- zinc-blende ZnSe, +2% uniaxial strain along [111], other dimensions held: PBEsol calculated band gap 1.1 eV [observed: ZnSe (F-43m): band gap 2.7 eV (p-type)]
- ordered MgMn2S2.5Se0.5 in P3m1, #156: MACE-MPA-0 (machine-learned potential) shear modulus (Hill average) 14.66 GPa, Young's modulus (Hill average) 39.88 GPa, elastic constant C11 69.82 GPa, elastic constant C12 41.74 GPa, elastic constant C13 35.92 GPa, elastic constant C33 61.89 GPa
- ordered W0.75Mo0.25O3 in P4mm, #99, at 8 GPa: LDA (remark: doubtful: the gap is so narrow that the bands may be inverted) hole mass (harmonic mean over directions) 1.583 m_e
- SnCO4 in R-3m, #166: WC (remark: doubtful: it includes the strain energy of another functional's geometry) energy of formation -0.9 eV per atom
- PbZrS3 in P4mm, #99: MACE-MPA-0 (machine-learned potential) volume 27 Å³ per atom [observed: PbZrS3 (Pnma): volume 23.63 Å³/atom (diffraction)]
- Ca2TiMnO6 in P4/mmm: RPBE (remark: not the ground state; doubtful) density of states within about 0.2 eV of the Fermi level 0.099 states/eV per atom, spin polarisation near the Fermi level 39.56 %
- Hg3SiTe in Pmmm, #47: MACE-MPA-0 (machine-learned potential) (remark: without LO-TO splitting) top optical phonon 214 cm⁻¹
- Ag3Cu3SnGe in Pmm2, #25, on the lattice of Ag3Cu3SnSb: PBEsol density of states within about 0.2 eV of the Fermi level 0.303 states/eV per atom
- C40 tantalum digermanide, +2.25% biaxial strain in the (0001) plane, other dimensions held: PBEsol density of states within about 0.2 eV of the Fermi level 0.372 states/eV per atom, energy relative to the unstrained cell 17.97 meV/atom, mean in-plane stress, positive in tension 7.761 GPa
- ordered WSe1.5Te0.5 in Imm2, #44, -1% biaxial strain in the (010) plane: PET-MAD-S 1.6+D3(BJ) (machine-learned potential) volume 22 Å³ per atom
- SnMoS4 in P3m1, #156: PBEsol density of states within about 0.2 eV of the Fermi level 0.224 states/eV per atom
- zinc-blende GaAs in F-43m, -1% uniaxial strain along [111]: PBE volume 24 Å³ per atom [observed: unstrained GaAs (F-43m): volume 22.59 Å³/atom (diffraction)]